DFT results

In the lab, BN (hexagonal (layered), P63/mmc) shows a smallest direct gap of 6.42 eV (film, 300 K, photocurrent excitation spectroscopy). Calculations on w-BN (under 16 GPa pressure) with GW (G0W0@PBE) yield a theoretical Eg (direct) of 10.47 eV. In experiments on BP (F-43m), the smallest direct gap is 4.25 eV (film, photo- and electroreflectance). Calculations on zincblende BP (under 3 GPa pressure) with GFN1-xTB (tight binding) yield a theoretical Eg (direct) of 3.198 eV. With HSE06@PBE, we obtain for wurtzite MgS (P63mc) a theoretical Eg (direct) of 4.489 eV. Measurements on MgTe (P63mc) find a band gap of 3.49 eV (β, wurtzite, direct). Calculations on wurtzite MgTe with GW (G0W0@PBE) yield a theoretical Eg (direct) of 3.713 eV. When VYO4 (I41/amd) is measured, the band gap is 3.8 eV (zircon, single crystal, optical absorption and reflectance). With PBE, we obtain for zircon-type VYO4 a theoretical Eg (direct) of 2.969 eV. With HSE06@PBE, we obtain for CdCaC2O6 (R-3, no. 148) (constrained to the CaMgC2O6 lattice) a theoretical Eg (direct) of 7.051 eV. Experiment gives unstrained NaBr (Fm-3m) a band gap of 7.4 eV. Calculations on rock-salt NaBr (Fm-3m) (+1% biaxial strain in the (111) plane) with PBEsol+D3(BJ) yield a theoretical Eg (direct) of 4.168 eV. Calculations on K4CdSb2 (R-3m) with r²SCAN yield a theoretical Eg (direct) of 1.205 eV. In experiments on TiO2 (I41/amd), the smallest direct gap is 3.98 eV (anatase, experiment quoted from earlier work). With HSE03, we obtain for anatase (TiO2) a theoretical Eg (direct) of 3.724 eV. With r²SCAN, we obtain for NaNCO (R3m, no. 160) (biaxially strained by -1% in the (0001) plane) a theoretical Eg (direct) of 5.195 eV. Calculations on tetragonal InTlTe2 (I4/mcm, no. 140) with r²SCAN+rVV10 yield a theoretical Eg (direct) of 1.042 eV. Experiment gives SiC (cubic, F-43m) at ambient pressure a smallest direct gap of 6.0 eV (300 K). Calculations on 2H-SiC (P63mc, no. 186) (under 6 GPa pressure) with HSE03 yield a theoretical Eg (direct) of 4.886 eV.